With r²SCAN, we obtain for 4M-YSeF a lattice parameter a of 9.983 Å, a b of 4.086 Å, a lattice parameter c of 13.03 Å and a lattice parameter β (conventional cell) of 104.7 °. In experiments on YSeF (P21/m), a = 9.962 Å (X-ray diffraction, on the paper's own axes).
With r²SCAN, we obtain for In3PdTiZr11 [P4mm] a lattice parameter a of 4.411 Å and a lattice parameter c of 17.66 Å.
With r²SCAN, we obtain for Hg5MgSeTe5 [Cm] a lattice parameter a of 19.88 Å, a b of 4.604 Å, a lattice parameter c of 9.187 Å and a lattice parameter β (conventional cell) of 103.3 °.
With r²SCAN, we obtain for sulfur substituting for oxygen (1-fold site) in orthorhombic Bi2SiO5 [Cmc21] (1 of 20 replaced) a lattice parameter a of 15.71 Å, a b of 5.545 Å, a lattice parameter c of 5.350 Å, an average distance from the dopant site to its nearest neighbor of 2.060 Å and a relative change in mean atomic volume of 4.139 %.
With PBEsol, we obtain for GdIrIn [P31m] a lattice parameter a of 7.434 Å and a lattice parameter c of 3.944 Å.
With r2SCAN+D3(BJ), we obtain for Zr4SnSe5Te5 [P3m1] a lattice parameter a of 3.896 Å and a lattice parameter c of 32.44 Å.
Calculations on mercury substituting for gallium in GaInCuAgTe4 [I-4] (20% Hg-doped) with r²SCAN yield a lattice parameter a of 6.290 Å, a lattice parameter c of 12.42 Å, an average distance from the impurity site to the 4 nearest atoms of 2.812 Å and a relative change in mean atomic volume of 0.726 %.
Calculations on HfSrP2 [R3m] with r²SCAN yield a lattice parameter a of 3.881 Å and a lattice parameter c of 21.16 Å.
With PBEsol, we obtain for Ge6SSe4Te [P1] a lattice parameter a of 3.939 Å, a b of 6.814 Å and a lattice parameter c of 10.71 Å.
Calculations on GaB4P4Sb [I-4] with HSE06 yield a lattice parameter a of 7.626 Å, a lattice parameter c of 4.865 Å, a ρ of 4.210 g/cm3, an average nearest-neighbor distance of 2.040 Å and a mean interatomic distance between phosphorus and its 3 nearest neighbouring atoms of 1.982 Å.
With r2SCAN+D3(BJ), we obtain for bismuth substituting for selenium (site 1 of 4) in HfSeTe [P3m1] (1 of 16 replaced) a lattice parameter a of 3.856 Å, a lattice parameter c of 26.13 Å, an average distance from the impurity site to the 3 nearest atoms of 2.997 Å and a relative change in mean atomic volume of 0.293 %.
Calculations on chlorine substituting for oxygen (4-fold site) in MoLaO4 [C2/c] (1 of 16 replaced) with r²SCAN yield a lattice parameter a of 7.224 Å, a b of 11.75 Å, a lattice parameter c of 5.182 Å, an average distance from the dopant site to its nearest neighbor of 2.434 Å and a relative change in mean atomic volume of 5.213 %.
With r²SCAN, we obtain for Bi substituting for Nb (site 1 of 2) in TaNb3N4 [Imm2] (8.33% Bi) a lattice parameter a of 2.968 Å, a b of 11.65 Å, a lattice parameter c of 5.145 Å, an average distance from the impurity site to the 6 nearest atoms of 2.421 Å and a relative change in mean atomic volume of 2.441 %.
Calculations on SnMgCs2S4 [I-42m] with r²SCAN yield a lattice parameter a of 8.411 Å, a lattice parameter c of 6.838 Å, a ρ of 3.687 g/cm3, an average nearest-neighbor distance of 2.685 Å and a mean interatomic distance between cesium and its 10 nearest neighbouring atoms of 3.588 Å.
Calculations on zirconium substituting for yttrium in YRbO2 [R-3m] (1 of 7 replaced) with PBEsol yield a lattice parameter a of 3.436 Å, a lattice parameter c of 19.31 Å, an average distance from the impurity site to the 6 nearest atoms of 2.162 Å and a relative change in mean atomic volume of -1.653 %.
Calculations on In4P3Sb [Pmm2] with r²SCAN yield a lattice parameter a of 4.285 Å, a b of 8.587 Å and a lattice parameter c of 6.059 Å.